Calculated properties

MACE-MPA-0+D3(BJ) (machine-learned potential) gives CdZn5S4Se2 (P3m1, No. 156) a V/N of 21.5 Å³ per atom.

DFT-PBEsol predicts that ZrSi2O6 (C222) has a V/N of 17.2 Å³ per atom.

SevenNet-l3i5 (machine-learned potential) predicts that Mn3Fe3Sn2 (P-6m2, No. 187) (-0.5% biaxial strain parallel to (0001)) has a strain energy of 0.593 meV atom⁻¹ and a direction-averaged in-plane stress σip (positive for tension) of -1.414 GPa.

non-SCC DFTB (tight binding) gives silica (SiO2) (P212121, No. 19) a V/N of 13.5 Å³ per atom. Measurements on it find a volume of 15.57 Å³/atom (diffraction).

DFT-PBE predicts that ordered Ta1.5Nb1.5Pb (R32, No. 155) has a DOS within ~0.2 eV of EF of 1.228 states/eV per atom.

DFT-PBEsol gives ordered Hf0.25Ti0.75O2 (Cm, No. 8) (-2.4% biaxial strain parallel to (001)) (remark: doubtful) a strain energy of 16.50 meV atom⁻¹.

AM05 predicts that CaRhO2S (P4/mmm, No. 123) has a DOS within ~0.2 eV of EF of 1.001 states/eV per atom.

DFT-r2SCAN gives divanadium hydride (V2H) (I41/amd, No. 141) (-2% biaxial strain parallel to (001)) a DOS within ~0.4 eV of EF of 0.651 states/eV per atom and a direction-averaged in-plane stress σip (positive for tension) of -8.499 GPa.

PET-OMat-S (machine-learned potential) predicts that Fe4Ni (Fmmm) (remark: without LO-TO splitting) has a highest phonon wavenumber at q = 0 (without LO–TO splitting) of 295 1/cm.

DFT-PBE predicts that InAl2NSb2 (I-4m2, No. 119) has a V/N of 23.1 Å³ per atom.

MACE-MPA-0 (machine-learned potential) gives RhCu3Al8 (C2) (-2.4% biaxial strain in the (001) plane) a strain energy of 9.564 meV atom⁻¹ and a direction-averaged in-plane stress σip (positive for tension) of -4.281 GPa.

DFT-PBEsol predicts that MnMo3P4 (P-6m2, No. 187) (at p = 5 GPa) has a net spin moment of 0.00 Bohr magnetons per atom.